PBE+U gives Gd4CuSn8 in Pmm2 an enthalpy of formation of -0.53 eV per atom.
LDA predicts that PdAuSn8 in C222 (-1.5% uniaxial strain along [010]) has an average DOS within approximately ±0.2 eV of the Fermi level of 0.366 states/eV per atom, a ΔE vs. the undeformed cell of 1.201 meV atom⁻¹ and a σ (uniaxial, tension positive) of -1.071 GPa.
PBE gives a 2D form of Re₂WS₆ (remark: doubtful: it includes the strain energy of another functional's geometry) an enthalpy of formation of -0.43 eV per atom.
AM05 gives Ga₂CS in R3m, rhombohedral an enthalpy of formation of -0.05 eV per atom.
HSE06@PBE gives ordered Hg₀.₅Zn₀.₅S₀.₅Se₀.₅ in R3m, rhombohedral (+3% (0001) biaxial strain) a calculated energy gap of 0.98 eV.
r2SCAN+D3(BJ) predicts that MgZnCl4 in P-4m2 (remark: doubtful) has a reciprocal of the direction-averaged inverse hole effective mass of 1.757 mₑ.
Measurements on unstrained CdTe (cubic, F-43m) find a band gap of 1.44 eV (direct). HSE06 predicts that zinc-blende cadmium telluride (in the HgTe lattice) has a calculated energy gap of 1.54 eV.
revPBE gives ordered Mg₀.₂₅Cd₀.₇₅Se in Amm2, orthorhombic (under uniaxial strain of +3% in the [100] direction) a reciprocal of the direction-averaged inverse hole effective mass of 0.272 mₑ, a ΔE vs. the undeformed cell of 3.393 meV atom⁻¹ and a σ (uniaxial, tension positive) of 1.227 GPa.
CHGNet 0.3.0 (machine-learned potential) predicts that BaPd2P2 in P4/mmm has an average volume per atom of 21.7 Å³/atom.
r2SCAN predicts that HfZrTi2Mo2N6 in Pm (-2% biaxial strain in the (001) plane) has an average volume per atom of 10.3 Å³/atom.
In the lab, unstrained CaCH2O3Cl (C2/m) shows a volume of 11.88 Å³/atom (diffraction). PET-OMat-S+D3(BJ) (machine-learned potential) gives CaCH2O3Cl in C2/m (-0.5% biaxial strain in the (001) plane) an average volume per atom of 11.7 Å³/atom.
MACE-MPA-0+D3(BJ) (machine-learned potential) gives WSTe in P1, triclinic an enthalpy of formation of -0.45 eV per atom.
In the lab, unstrained TiO2 (anatase, I41/amd) shows an electron mass of 1 m_e (single crystal). PBE gives titania in Fm3̄m, cubic (in the ZrO₂ lattice) an effective mass of electrons of 0.97 mₑ.
PBE+D3(BJ) predicts that NbWMo2Se8 in P3m1 (at 8 GPa) has an average DOS within approximately ±0.4 eV of the Fermi level of 0.214 states/eV per atom.
PBEsol gives beta-GaAlO3 in C2/m an average volume per atom of 9.9 Å³/atom.
PET-MAD-S 1.6 (machine-learned potential) gives CuAuY₂Sb₄ in P4̄m2, tetragonal (+2% (001) biaxial strain) an average volume per atom of 23.8 Å³/atom.